First-principles data

| crystal | symmetry | case | measured | functional | remark | result |
|---|---|---|---|---|---|---|
| In3Al4As7 | R3m | - | - | HSE06 | - | lowest optical phonon at the zone centre (negative if imaginary) 31.82 cm⁻¹ |
| CuRuTi | No. 107 | - | - | optB88-vdW | - | formation energy -0.27 eV per atom |
| SnZnNa₂Se₂S₂ | No. 5 | - | - | r2SCAN | - | static dielectric constant 7.4 |
| PbBa₄O₅ | No. 79 | (001) biaxial strain, ε = +3% | - | evGW0@r²SCAN | - | calculated band gap 3.65 eV |
| Ni₃Y₂P₄ | No. 115 | - | - | PBEsol | - | volume 14.8 Å³ per atom |
| SnTi₂Ca₂SiO₁₀ | No. 5 | (010) biaxial strain, ε = +2.25% | - | PBEsol | - | lowest optical phonon at the zone centre (negative if imaginary) -186.0 cm⁻¹ |
| AuRb₂Cl | No. 166 | - | - | SevenNet-0+D3(BJ) (machine-learned potential) | doubtful: it relaxed to a cell whose proportions differ from the given one's by over 8% | elastic constant C44 16.24 GPa; Poisson's ratio (Hill average) 0.266; longitudinal speed of sound in a polycrystal 2.694 km/s; transverse speed of sound in a polycrystal 1.522 km/s; elastic Debye temperature 148.7 K |
| Al₃RuIrMo₃ | No. 156 | - | - | PBEsol | - | lowest optical phonon at the zone centre (negative if imaginary) 109.0 cm⁻¹; resistivity from phonons at 300 K (in the basal plane) 38.42 μΩ cm; resistivity from phonons at 300 K (along c) 101.6 μΩ cm; electron-phonon coupling constant λ 0.352; electrons' mean free path at 300 K 5.101 nm |
| rhombohedral tungsten(IV) sulfide | - | +1% strain applied along the [11-20] axis | WS2 (P63/mmc): highest zone-centre phonon 438 cm⁻¹ (at 300 K, by infrared reflectance, on a pressed pellet) | r²SCAN+D3(BJ) | without LO-TO splitting | highest zone-center phonon 436 cm⁻¹ |
| CuZnBa₄O₆ | No. 12 | - | - | PBEsol+DMFT | - | largest lasting moment of a d shell in the paramagnet 0.777 μB; largest instantaneous moment of a d shell 0.916 μB |
| CdLi₂GeS₃Se | No. 8 | - | - | HSE06 | - | volume 22.0 Å³ per atom |
| ZnMo₃ | No. 223 | - | - | r2SCAN | - | volume 15.0 Å³ per atom |
| LiInTe2 | P3m1 | - | LiInTe2 (chalcopyrite, I-42d): band gap 1.46 eV | TASK | - | calculated band gap 1.21 eV |
| BaSbAs | No. 38 | - | - | PET-MAD-S 1.6 (machine-learned potential) | without LO-TO splitting | highest zone-center phonon 210 cm⁻¹ |
| GaIn₂Te₃ | No. 164 | +2% (0001) biaxial strain, out-of-plane dimension fixed | - | PBEsol | - | phonon-limited resistivity at 300 K 31.2 μΩ cm |
| ReW₂TaP₄ | No. 5 | - | - | PBEsol | - | lowest optical phonon at the zone centre (negative if imaginary) 110.4 cm⁻¹; electron-phonon coupling constant λ 0.371; electrons' mean free path at 300 K 6.867 nm |